DFT results

PBEsol, Reuss's bound, as under hydrostatic pressure run on cubanite (CuFe2S3) (remark: it relaxed far from the starting structure) finished: bulk elastic modulus = 61 GPa; vs experiment: bulk modulus 55.3 GPa (orthorhombic cubanite, single crystal, 300 K, single-crystal X-ray compression)
GGA-PBE run on Ni4B3 in Pnma finished: a-axis length = 11.958 Å, lattice parameter b = 3.000 Å, lattice constant c = 6.578 Å; vs experiment: a = 11.954, b = 2.982, c = 6.568 Å (diffraction, on the paper's own axes)
HSE06+D3 run on V5Ge3 in No. 140 finished: a-axis length = 9.492 Å, lattice constant c = 4.735 Å; vs experiment: a = 9.566, c = 4.841 Å (polycrystal, powder X-ray diffraction)
HSEsol run on pyrite-type rhodium diselenide in No. 205 finished: spin magnetic moment of Rh = 0.00 Bohr magnetons
OFR2 run on hcp titanium finished: longitudinal sound speed cl = 6.48 km/s, vT = 3.46 km/s, Debye temperature θD = 448 K; vs experiment: longitudinal speed of sound 6.1 km/s (298 K), transverse speed of sound 3.125 km/s (polycrystal, 295 K), Debye temperature 420 K (low-temperature value)
HSE06 with spin-orbit coupling run on Pb2O3 in P21/c, on the r2SCAN structure finished: calculated bandgap energy = 1.97 eV
B3LYP run on chalcopyrite CuInSe2 in I-42d finished: Debye temperature θD = 234 K; vs experiment: Debye temperature 221.9 K (chalcopyrite)
GGA-PBEsol run on theta-Fe4Al13 in No. 12 finished: longitudinal sound speed cl = 7.72 km/s, vT = 4.49 km/s, Debye temperature θD = 614 K
LAK run on tetragonal thallium monoselenide, using the r2SCAN-rVV10 relaxed structure finished: calculated Eg^dir = 1.11 eV; vs experiment: smallest direct gap 0.99 eV (in the basal plane, polarised optical measurement)
rev-vdW-DF2 run on L21 Ru2TiSn finished: average volume per atom = 15.3 Å^3/atom
r2SCAN+rVV10 run on BaTe4O9 in No. 15 finished: calculated Eg^dir = 3.57 eV
HSEsol run on rock-salt calcium sulfide finished: calculated Eg^dir = 4.17 eV; vs experiment: smallest direct gap 5.34 eV
HSEsol run on SrBi2O6 in No. 162 finished: a-axis length = 5.503 Å, lattice constant c = 5.320 Å; vs experiment: a = 5.541, c = 5.34 Å (diffraction)
LAK run on chalcopyrite ZnGeAs2 in I-42d finished: average volume per atom = 23.8 Å^3/atom; vs experiment: volume 22.40 Å³/atom (diffraction)
rVV10 run on Rh2FeSn in No. 139 finished: E_form = -0.23 eV atom⁻¹
HSE06 with spin-orbit coupling run on KInSe2 in No. 15, using the r2SCAN-rVV10 relaxed structure finished: calculated Eg^dir = 2.41 eV; vs experiment: KInSe2 (C2/c): band gap 2.71 eV (film, UV/visible spectroscopy)
r²SCAN run on Heusler Co2VGa finished: a-axis length = 5.692 Å; vs experiment: a = 5.779 Å
r2SCAN+D4 run on LiSrBO3 in No. 14 finished: a-axis length = 6.394 Å, lattice parameter b = 6.721 Å, lattice constant c = 7.580 Å, angle β between lattice vectors a and c = 121.88 deg; vs experiment: a = 6.476, b = 6.684 Å (diffraction, on the paper's own axes)
r2SCANh run on Magnéli phase V5O9 in P-1 finished: average volume per atom = 10.1 Å^3/atom; vs experiment: volume 9.99 Å³/atom (diffraction)
r2SCAN+D4 run on Ni2TiAl in No. 225 finished: net spin moment = 0.00 μB per atom
r²SCAN run on rock-salt YN in Fm-3m finished: E_form = -1.96 eV atom⁻¹; vs experiment: formation enthalpy -71.5 kcal/mol (fcc, 298 K)
BEEF-vdW run on Lu5Ge3 in No. 193 finished: E_form = -0.74 eV atom⁻¹; vs experiment: formation enthalpy -744.8 kJ/mol (298.15 K)
GGA-PBE run on Cs2Ag2TiS4 in No. 132 finished: calculated bandgap energy = 1.60 eV; vs experiment: optical gap 2.44 eV (at an unstated temperature, from optical measurements)
SCAN run on demicheleite-(Cl) (bismuth sulfochloride) in No. 62 finished: E_form = -0.68 eV atom⁻¹; vs experiment: formation enthalpy -207.5 kJ/mol (powder, 298 K, decomposition pressure measurements)